First-principles data

the RPA on formation and cohesion (on r²SCAN's orbitals) predicts that Li2Sc3AsS4 [R-3m] has a cohesive energy by the RPA of 4.67 eV per atom.
the RPA on formation and cohesion (on r²SCAN's orbitals) predicts that BaIn2Te4 [Cccm] has a cohesive energy by the RPA of 3.17 eV per atom and a formation energy by the RPA of -0.94 eV per atom.
the RPA on formation and cohesion (on r²SCAN's orbitals) gives the Y-Sn-Bi compound Y2SnBi [Cmcm] a cohesive energy by the RPA of 4.57 eV per atom.
the RPA on formation and cohesion (on r²SCAN's orbitals) predicts that 2H-niobium ditelluride [P63/mmc] has a cohesive energy by the RPA of 4.32 eV per atom and a formation energy by the RPA of -0.53 eV per atom.
the RPA on formation and cohesion (on r²SCAN's orbitals) predicts that the Pd-In compound Pd6In5 [Immm] has a cohesive energy by the RPA of 3.58 eV per atom.
the RPA on formation and cohesion (on r²SCAN's orbitals) gives the Y-Cu-In compound YCu4In [F-43m] a cohesive energy by the RPA of 3.63 eV per atom.
the RPA on formation and cohesion (on r²SCAN's orbitals) gives SrAl2Sb2O7 [R32] a cohesive energy by the RPA of 5.12 eV per atom and a formation energy by the RPA of -2.57 eV per atom.
the RPA on formation and cohesion (on r²SCAN's orbitals) predicts that ε-iron monosilicide has a cohesive energy by the RPA of 4.63 eV per atom and a formation energy by the RPA of -0.29 eV per atom. Measurements on it find a formation enthalpy of -80.3 kJ/mol (298 K).
the RPA on formation and cohesion (on r²SCAN's orbitals) gives SrIrAs (strontium iridium arsenide) [I41md] a cohesive energy by the RPA of 4.60 eV per atom.
the RPA on formation and cohesion (on r²SCAN's orbitals) predicts that Li2Al3AsS4 [I-4m2] has a cohesive energy by the RPA of 3.96 eV per atom.
the RPA on formation and cohesion (on r²SCAN's orbitals) predicts that SrNi2As2 [I4/mmm] has a cohesive energy by the RPA of 3.81 eV per atom.
the RPA on formation and cohesion (on r²SCAN's orbitals) gives SrO [Pm-3m] a cohesive energy by the RPA of 4.64 eV per atom and a formation energy by the RPA of -2.65 eV per atom. When SrO (Fm-3m) is measured, the formation enthalpy is -138.64 kcal/mol. When SrO (rock salt, Fm-3m) is measured, the cohesive energy is 239.8 kcal/mol.
the RPA on formation and cohesion (on r²SCAN's orbitals) predicts that ferroelectric lithium tantalate [R3c] has a cohesive energy by the RPA of 6.27 eV per atom and a formation energy by the RPA of -2.90 eV per atom. When it is measured, the formation enthalpy is -1416 kJ/mol (rhombohedral, powder, 298 K, oxide melt solution calorimetry with thermochemical cycle).
the RPA on formation and cohesion (on r²SCAN's orbitals) gives Y4Rh7Ge6 (yttrium rhodium germanide) [I4/mmm] a cohesive energy by the RPA of 5.59 eV per atom and a formation energy by the RPA of -0.90 eV per atom.
the RPA on formation and cohesion (on r²SCAN's orbitals) gives ordered Hf0.25Zr0.75O2 [P-1] a cohesive energy by the RPA of 7.36 eV per atom.
the RPA on formation and cohesion (on r²SCAN's orbitals) predicts that Hf3GeC2 [R-3m] has a cohesive energy by the RPA of 7.12 eV per atom and a formation energy by the RPA of -0.94 eV per atom.
the RPA on formation and cohesion (on r²SCAN's orbitals) predicts that the Sc-Zn compound ScZn2 [P63/mmc] has a cohesive energy by the RPA of 2.38 eV per atom and a formation energy by the RPA of -0.33 eV per atom.
the RPA on formation and cohesion (on r²SCAN's orbitals) gives Pd3Si [I4/mcm] a cohesive energy by the RPA of 4.31 eV per atom and a formation energy by the RPA of -0.51 eV per atom. Measurements on Pd3Si (Pnma) find a formation enthalpy of -253 kJ/mol (298 K).
the RPA on formation and cohesion (on r²SCAN's orbitals) gives TiCuSi [Pnma] a cohesive energy by the RPA of 4.60 eV per atom.
the RPA on formation and cohesion (on r²SCAN's orbitals) gives TiMo2N4 (titanium molybdenum nitride) [Pnnm] a cohesive energy by the RPA of 6.04 eV per atom.
the RPA on formation and cohesion (on r²SCAN's orbitals) gives LiScO2 [Pnma] a cohesive energy by the RPA of 5.81 eV per atom and a formation energy by the RPA of -3.24 eV per atom.
the RPA on formation and cohesion (on r²SCAN's orbitals) gives the Co-Al compound CoAl2 [P-62m] a cohesive energy by the RPA of 3.91 eV per atom.
the RPA on formation and cohesion (on r²SCAN's orbitals) gives the Ba-In compound BaIn2 [Imma] a cohesive energy by the RPA of 2.81 eV per atom.
the RPA on formation and cohesion (on r²SCAN's orbitals) predicts that BaGe2P2 [P42mc] has a cohesive energy by the RPA of 3.85 eV per atom and a formation energy by the RPA of -0.61 eV per atom.
the RPA on formation and cohesion (on r²SCAN's orbitals) predicts that the Mn-Cu-Sn compound MnCu4Sn [F-43m] has a cohesive energy by the RPA of 3.23 eV per atom.
the RPA on formation and cohesion (on r²SCAN's orbitals) gives lithium hexafluoroarsenate (LiAsF6) [R-3] a cohesive energy by the RPA of 3.64 eV per atom.
the RPA on formation and cohesion (on r²SCAN's orbitals) gives NiAs-type BaO [P63/mmc] a cohesive energy by the RPA of 4.91 eV per atom and a formation energy by the RPA of -2.78 eV per atom. In experiments on BaO (Fm-3m), the cohesive energy is 983 kJ/mol (298 K, standard enthalpy of atomisation) and the formation enthalpy is -553.5 kJ/mol, or -2.868 eV/atom.
the RPA on formation and cohesion (on r²SCAN's orbitals) predicts that cubic strontium titanium oxide has a cohesive energy by the RPA of 6.10 eV per atom.
the RPA on formation and cohesion (on r²SCAN's orbitals) gives CaZr3P4 (calcium zirconium phosphide) [R-3m] a cohesive energy by the RPA of 5.52 eV per atom.
the RPA on formation and cohesion (on r²SCAN's orbitals) predicts that Heusler ScNi2Sn [Fm-3m] has a cohesive energy by the RPA of 4.51 eV per atom.
the RPA on formation and cohesion (on r²SCAN's orbitals) gives BeB2C2 [Pmmn] a cohesive energy by the RPA of 5.90 eV per atom and a formation energy by the RPA of -0.19 eV per atom.
the RPA on formation and cohesion (on r²SCAN's orbitals) gives hexagonal ZrPt3 a cohesive energy by the RPA of 6.78 eV per atom.